{"formula": "cuprite (cuprous oxide)", "case": "(111)-oriented surface, t_film = 10.0 Å", "xc": "HSE03", "IP [eV]": 5.59, "measured": "ionisation energy 5.78 eV ((111) face, 90 K, 6 eV laser photoemission)"}